| compound | space group | case | functional | remark | highest Γ-point phonon frequency [cm^-1] | observed |
|---|---|---|---|---|---|---|
| rutile GeO2 | P42/mnm | - | DFT-PBEsol | without LO-TO splitting | 817 | highest zone-centre phonon 870 cm⁻¹ (rutile, B2g Raman) |
| Pt<sub>3</sub>NiAl<sub>4</sub> | R3 | +0.5% biaxial strain in the (0001) plane | PET-OMAD-S (machine-learned potential) | without LO-TO splitting | 358 | - |
| Co2GaAl | P4/mmm | +1.6% biaxial strain in the (100) plane, other dimensions held | PET-MAD-S 1.6 (machine-learned potential) | without LO-TO splitting | 366 | - |
| V2OSeI2 | P4mm | - | SevenNet-0 (machine-learned potential) | without LO-TO splitting | 261 | - |
| TaNbC2 | C2/m | - | MACE-MPA-0 (machine-learned potential) | without LO-TO splitting | 680 | - |
| HfZr2TiSe8 | P-42m | - | DFT-PBE | without LO-TO splitting | 249 | - |
| HfZrN<sub>2</sub> | P4/mmm | - | DFT-PBEsol | without LO-TO splitting | 526 | - |
| sphalerite-type cadmium(II) selenide | - | - | DFT-PBE | without LO-TO splitting | 158 | zone-centre TO phonon 169 cm⁻¹ (zincblende, 300 K) |
| HfNbZr2S8 | C222 | - | PET-MAD-S 1.6 (machine-learned potential) | without LO-TO splitting | 418 | - |
| Ti<sub>3</sub>CN<sub>2</sub> | P-3m1 | +1.5% biaxial strain in the (0001) plane, other dimensions held | DFT-PBE | without LO-TO splitting | 617 | - |
| 2H-tungsten(IV) selenide | - | at 6 GPa | PBE+D3(BJ) | without LO-TO splitting | 317 | WSe2 (P63/mmc) at ambient pressure: highest zone-centre phonon 310 cm⁻¹ (resonant Raman scattering) |
| ZrS<sub>3</sub> (zirconium trisulphide) | P2<sub>1</sub>/m | +2% biaxial strain in the (001) plane | rVV10 | without LO-TO splitting | 501 | unstrained ZrS3 (ZrSe3 type, P21/m): highest zone-centre phonon 530 cm⁻¹ (Ag mode, S-S pair stretch, Raman) |
| Co<sub>7</sub>Ir<sub>3</sub> | P3m1 | - | PET-OMat-S (machine-learned potential) | without LO-TO splitting | 279 | - |
| cubic disilver oxide | Pn-3m | -1.5% biaxial strain in the (001) plane | BLYP | without LO-TO splitting | 491 | unstrained Ag2O (Pn-3m): highest zone-centre phonon 540 cm⁻¹ (powder, 300 K, far-infrared absorption) |
| GaBiO<sub>2</sub>Te | I4mm | - | MACE-MPA-0 (machine-learned potential) | without LO-TO splitting | 528 | - |
| GaBAsSb | P3m1 | - | DFT (LDA) | without LO-TO splitting | 722 | - |
| SiGe | R-3m | +2% uniaxial strain along [11-20], other dimensions held | Tersoff (force field) | without LO-TO splitting | 494 | Si0.5Ge0.5 (diamond-type random alloy, Fd-3m): highest zone-centre phonon 490 cm⁻¹ (film, 300 K, Raman scattering) |
| Zn<sub>4</sub>SeTe<sub>3</sub> | P3m1 | - | DFT-PBEsol | without LO-TO splitting | 221 | - |
| HfNI (hafnium nitride iodide) | R-3m | - | optB88-vdW | without LO-TO splitting | 598 | - |
| InAl3O6 | R-3 | - | MACE-MPA-0+D3(BJ) (machine-learned potential) | without LO-TO splitting | 680 | - |
| NbRuSi | F-43m | - | MACE-MPA-0 (machine-learned potential) | without LO-TO splitting | 271 | - |
| CdAl<sub>2</sub>SnO<sub>6</sub> | P-3m1 | - | MACE-MPA-0+D3(BJ) (machine-learned potential) | without LO-TO splitting | 803 | - |
| YCuOSe | R3m | - | MACE-MPA-0 (machine-learned potential) | without LO-TO splitting | 348 | - |
| CaSrNF | R3m | +1% biaxial strain in the (0001) plane, other dimensions held | DFT-PBEsol | without LO-TO splitting | 441 | - |
| half-Heusler lithium zinc arsenide | - | - | rSCAN | without LO-TO splitting | 333 | - |
| CdSnO<sub>3</sub> (cadmium metastannate) | R32 | -1.5% biaxial strain in the (0001) plane | MACE-MPA-0 (machine-learned potential) | without LO-TO splitting | 613 | - |
| La<sub>5</sub>In<sub>3</sub> | P6<sub>3</sub>/mcm | - | PET-OMAD-S (machine-learned potential) | doubtful: it relaxed to a cell whose proportions differ from the given one's by over 8%; without LO-TO splitting | 116 | - |
| HfSSe | P3m1 | -4.5% uniaxial strain along [0001] | PBE+D3(BJ) | without LO-TO splitting | 306 | - |
| CoIrTi<sub>2</sub>CuAl<sub>5</sub> | Pm | - | SevenNet-0 (machine-learned potential) | without LO-TO splitting | 368 | - |
| MnFe2CoPd8 | Pmm2 | - | MACE-MPA-0 (machine-learned potential) | without LO-TO splitting | 208 | - |
| Sc2AlN3 | R3 | on the lattice of Ga2AlN3 | DFT-PBE | without LO-TO splitting | 770 | - |
| Cd<sub>3</sub>BN<sub>3</sub> | P4/mmm | - | SevenNet-0 (machine-learned potential) | without LO-TO splitting | 1798 | - |